Compound	Space group	System	Theory	Result	observed
K2AuAgS2 (potassium gold silver sulfide)	C2/m	-	WC	theoretical smallest direct gap 1.586 eV	-
TiSi4C5	I-4	(001) in-plane biaxial strain of +2.4%	MS0	theoretical smallest direct gap 2.500 eV	-
TiPdGe (titanium palladium germanide)	F-43m	(110) in-plane biaxial strain of +1.5%	revPBE0	theoretical smallest direct gap 2.462 eV; strain energy Es 6.235 meV per atom; mean in-plane stress (negative in compression) 3.563 GPa	-
Ba2SrPbSe4 (barium strontium lead selenide)	P2/m	(001) in-plane biaxial strain of +1.5%	GW (G0W0 from HSE06)	theoretical smallest direct gap 3.288 eV	-
Sr2PbO4 (strontium orthoplumbate)	P2_1/m	in the Sr2GeO4 lattice	r2SCAN	theoretical smallest direct gap 2.267 eV	Sr2PbO4 (Pbam): optical gap = 1.75 eV (roughly, at room temperature, by diffuse reflectance, on a powder)
LiCuInAlTe4	I-4	uniaxial [110] strain of +1%	HSE06	theoretical smallest direct gap 2.080 eV	-
Ag2SnGeCl6	R3	-	HSE06	theoretical smallest direct gap 4.449 eV	-
ZnGeO3 (zinc metagermanate)	R-3c	-	LDA	theoretical smallest direct gap 1.378 eV	-